Calculated properties

compound  symmetry  case  measured  functional  remark  result
Hf2ZrCN2  #44  neutral Hf vacancy defect (Vac_Hf) (site 1 of 2), 30-atom cell  -  r2SCAN  -  average nearest-neighbor outward relaxation at the defect site 0.128 Å; greatest distance moved by any host atom 0.158 Å
tetragonal WSi2 (100) surface  -  8.1 Å film  -  optB88-vdW  -  DOS near EF (about ±0.2 eV) 0.583 states/eV per atom
Ag2CS3  #36  -  -  PBE  doubtful: the gap is so narrow that the bands may be inverted  hole effective mass mh* harmonically averaged over directions 0.701 m₀
3R-CuInO2 (11-20) surface  -  10.1 Å film  -  HSE06  -  ionization potential (IP) 5.26 eV
Ga2SeS  Cm  sheet, 4 layers  -  PBE0@PBE  doubtful  ionization potential (IP) 5.86 eV
ferroelectric LiNbO3 (11-20) surface  #161  7.7 Å film  bulk LiNbO3 (R3c): smallest direct gap = 4.0 eV (single crystal, 298 K, direct transition)  LDA  -  computed min. direct gap 2.585 eV
wurtzite InSb  P63mc  (11-20) surface, 4.7 Å film  -  PW91  doubtful: it includes the strain energy of another functional's geometry  surface energy 0.31 J m⁻²
ordered Mg0.6Zn0.4O (010) surface  #71  8.6 Å film  -  HSE06@PBE  -  CBM depth below vacuum 2.53 eV
HfO2  P42/nmc  (100) surface, 5.4 Å film  HfO2 (phase not stated): electron affinity = 2.7 eV  r2SCAN  -  CBM depth below vacuum 1.84 eV
Sn3Si5C4Ge4  #156  -  -  TPSS  -  DOS near EF (about ±0.4 eV) 0.157 states/eV per atom
Ba2N (10-11) surface  #166  6.7 Å film  -  PBEsol  -  surface energy 0.28 J m⁻²
B2 ScCd  -  -  -  PBEsol  -  V/N 21.2 A^3/atom
Mo2S3Se  P3m1  -  Mo2S3Se (alloy, P63/mmc): optical gap = 1.79 eV (1 layer, photoluminescence)  HSEsol  -  computed max. energy gap near EF 1.200 eV; computed E_LUMO − E_HOMO 1.200 eV
BiSbSe2Te  -  sheet  -  PBEsol  doubtful: it includes the strain energy of another functional's geometry  mixing energy relative to isostructural Bi2Se2Te and Sb2Se2Te sheets -1.110 meV/atom
SnSSe  #12  sheet, 1 layer  -  PBEsol+D3(BJ)  doubtful  hole effective mass mh* harmonically averaged over directions 0.449 m₀
Ta3Mo  #225  -  -  PBEsol  -  DOS near EF (about ±0.4 eV) 1.020 states/eV per atom; Drude plasma energy ħω_p averaged over directions 8.491 eV; directionally averaged resistivity–mean free path product 4.891 10⁻¹⁶ Ω m²; ΔH_mix from the Im-3m end members Mo and Ta -68.61 meV/atom